According to vdW-DF-cx, NiCuZn2 intermetallic [Pmmm, No. 47] ((010) plane strained biaxially by -2.4%) has an electronic density of states near the Fermi level (within about 0.2 eV) of 0.394 states/eV per atom, an average Fermi velocity of 6.672 10⁵ m/s, an energy relative to the unstrained structure of 1.793 meV per atom and a mean in-plane stress σ_∥ (positive = tensile) of -1.144 GPa. According to r²SCAN, Co2Pt2GeSi3 [Pm] has an electronic density of states near the Fermi level (within about 0.2 eV) of 0.199 states/eV per atom. According to PBE+SOC, a sheet of niobium tungsten selenide NbWSe4 (in-plane ε_xx = ε_yy = +1.5%) has an electronic density of states near the Fermi level (within about 0.2 eV) of 0.541 states/eV per atom. At the PBE level, CoRu3Si4 [Pm] (+1.5% uniaxial strain along [100]) shows an electronic density of states near the Fermi level (within about 0.2 eV) of 0.602 states/eV per atom, a spin polarization near the Fermi level of -2.43 %, a largest atomic spin magnetic moment of 0.487 μB, an energy relative to the unstrained structure of 2.419 meV per atom and a uniaxial normal stress (compression negative) of 3.993 GPa. At the revTPSS level, the iron boride FeB [I4_1/amd, No. 141] (fixed MoB cell) shows an electronic density of states near the Fermi level (within about 0.2 eV) of 0.576 states/eV per atom, a spin polarization near the Fermi level of -41.48 % and a largest atomic spin magnetic moment of 2.377 μB. In experiments on unstrained FeB (Pnma), the ordered moment is 1.1 μB (for Fe, 4 K, magnetisation). At the PBE level, Hf3Pt intermetallic [P6_3/mmc, No. 194] (at 5 gigapascals) shows an electronic density of states near the Fermi level (within about 0.2 eV) of 0.976 states/eV per atom. At the PBEsol level, NiAl2 intermetallic [P-3m1, No. 164] shows an electronic density of states near the Fermi level (within about 0.2 eV) of 0.407 states/eV per atom, a Drude plasma energy ħω_p averaged over directions of 6.287 eV, an intraband plasma frequency ω_p (E ∥ ab) of 6.238 eV, a bare c-axis plasma frequency ω_p,c of 6.383 eV, a direction-averaged ρλ of 9.654 10⁻¹⁶ Ω m² and a (ρλ)_ab of 10.10 10⁻¹⁶ Ω m². According to r²SCAN, AuCu2 intermetallic [I4/mmm, No. 139] has an electronic density of states near the Fermi level (within about 0.2 eV) of 0.284 states/eV per atom and an average Fermi velocity of 10.86 10⁵ m/s. At the PBEsol level, the titanium silicide TiSi [Cmmm, No. 65] ((100) plane strained biaxially by +2.4%) shows an electronic density of states near the Fermi level (within about 0.2 eV) of 0.586 states/eV per atom, an energy relative to the unstrained structure of 9.017 meV per atom and a mean in-plane stress σ_∥ (positive = tensile) of 4.281 GPa. At the PBE level, the copper magnesium tin sulfide Cu2MgSnS4 [P-3m1, No. 164] shows an electronic density of states near the Fermi level (within about 0.2 eV) of 0.646 states/eV per atom. At the WC level, ZrTiSiGe [Pmm2, No. 25] (uniaxial [100] strain of -1.5%) shows an electronic density of states near the Fermi level (within about 0.2 eV) of 0.514 states/eV per atom and an average Fermi velocity of 3.806 10⁵ m/s. At the SCAN level, Fe [Fm-3m, No. 225] (remark: doubtful) shows an electronic density of states near the Fermi level (within about 0.2 eV) of 1.536 states/eV per atom and an average Fermi velocity of 3.845 10⁵ m/s. According to r2SCAN+rVV10, W4BSe [I-4m2, No. 119] has an electronic density of states near the Fermi level (within about 0.2 eV) of 0.749 states/eV per atom. At the r²SCAN level, TmAu [Pm-3m] (on the lattice of TmHg) (remark: doubtful: the average over energy may be far from the value at the Fermi level itself, and can even change the other way) shows an electronic density of states near the Fermi level (within about 0.2 eV) of 4.125 states/eV per atom, an average Fermi velocity of 1.263 10⁵ m/s and a spin polarization near the Fermi level of -85.25 %. According to PBEsol, Re2AlB2 [Cmmm] has an electronic density of states near the Fermi level (within about 0.2 eV) of 0.311 states/eV per atom. At the r²SCAN level, the copper gallium nitride Cu3GaN [Pm-3m, No. 221] (at 2.5 gigapascals) shows an electronic density of states near the Fermi level (within about 0.2 eV) of 0.360 states/eV per atom. According to PBE, CoAl [R-3m] has an electronic density of states near the Fermi level (within about 0.2 eV) of 0.870 states/eV per atom, an average Fermi velocity of 3.527 10⁵ m/s, a spin polarization near the Fermi level of -30.42 % and a largest atomic spin magnetic moment of 0.688 μB. At the PBEsol+SOC level, the tantalum tungsten rhenium phosphide TaWReP3 [Cm, No. 8] shows an electronic density of states near the Fermi level (within about 0.2 eV) of 0.417 states/eV per atom. According to LDA, cubic perovskite CaNbO3 [Pm-3m, No. 221] (remark: doubtful) has an electronic density of states near the Fermi level (within about 0.2 eV) of 0.235 states/eV per atom. According to PBE, the platinum silicide PtSi [Pm-3m, No. 221] has an electronic density of states near the Fermi level (within about 0.2 eV) of 0.325 states/eV per atom. At the PBE level, IrSTe [Cm, No. 8] shows an electronic density of states near the Fermi level (within about 0.2 eV) of 0.257 states/eV per atom. According to MS2, Zr2NSe [P4/mmm] has an electronic density of states near the Fermi level (within about 0.2 eV) of 0.589 states/eV per atom and an average Fermi velocity of 7.190 10⁵ m/s. According to PBEsol, Ca2SnPBr3 [P4/mmm, No. 123] (+1.5% strain along the [100] axis, no transverse cell relaxation) has an electronic density of states near the Fermi level (within about 0.2 eV) of 0.127 states/eV per atom, an energy relative to the unstrained structure of 1.691 meV per atom and a uniaxial normal stress (compression negative) of 1.274 GPa. According to rev-vdW-DF2, Sc3GaSi [Pm-3m] (remark: doubtful) has an electronic density of states near the Fermi level (within about 0.2 eV) of 0.626 states/eV per atom.